LDA gives SnSi$_6$C$_7$ in R3m a calculated largest spacing between adjacent energy levels near the Fermi level of 0.606 eV and a calculated ε(lowest unoccupied) − ε(highest occupied) of 0.606 eV.
GGA-PBE predicts that ordered Ge$_{0.5}$Si$_{0.5}$O$_2$ in Pmmm has a calculated largest spacing between adjacent energy levels near the Fermi level of 2.941 eV and a calculated ε(lowest unoccupied) − ε(highest occupied) of 2.941 eV.
LDA gives Cr on the Mo site (next to 6 S) in MoSSe in P$\bar{6}$m2 (12.5% Cr-doped, under -0.75% (0001) epitaxial strain) (remark: doubtful) a calculated largest spacing between adjacent energy levels near the Fermi level of 0.533 eV and a calculated ε(lowest unoccupied) − ε(highest occupied) of 0.533 eV. When MoSSe (P3m1) is measured, the optical gap is 1.68 eV (film, 1 layer, photoluminescence).
HSE gives La$_3$FeO$_6$ in R3 a calculated largest spacing between adjacent energy levels near the Fermi level of 3.734 eV, a calculated ε(lowest unoccupied) − ε(highest occupied) of 3.734 eV and a highest spin magnetic moment among all atomic sites of 4.205 Bohr magnetons.
mBJ gives O on the N site (site 2 of 2) in β-trisilicon tetranitride (12.5% O substitution) a calculated largest spacing between adjacent energy levels near the Fermi level of 4.811 eV and a calculated ε(lowest unoccupied) − ε(highest occupied) of 0.000 eV. As measured, undoped Si3N4 (amorphous) has a band gap of 5.0 eV (298 K).
GGA-PBE predicts that a neutral missing Ga atom (site 2 of 4) in Ga$_2$AlPAs$_2$ in Pm (24 atoms per supercell) has a calculated largest spacing between adjacent energy levels near the Fermi level of 0.698 eV and a calculated ε(lowest unoccupied) − ε(highest occupied) of 0.000 eV.
HSE gives Sn on the Bi site in a sheet of MnBi$_2$Te$_4$ (12.5% Sn substitution) a calculated largest spacing between adjacent energy levels near the Fermi level of 0.655 eV, a calculated ε(lowest unoccupied) − ε(highest occupied) of 0.000 eV, a net spin magnetization integrated over the cell of 19 Bohr magnetons and a highest spin magnetic moment among all atomic sites of 4.489 Bohr magnetons.
r²SCAN gives S substituting for N in Li2CN2 in I4/mmm (1 in 18) (remark: doubtful: the moment doesn't fit the electron count, so bands are partly filled on this k-mesh) a calculated largest spacing between adjacent energy levels near the Fermi level of 3.933 eV and a calculated ε(lowest unoccupied) − ε(highest occupied) of 0.000 eV.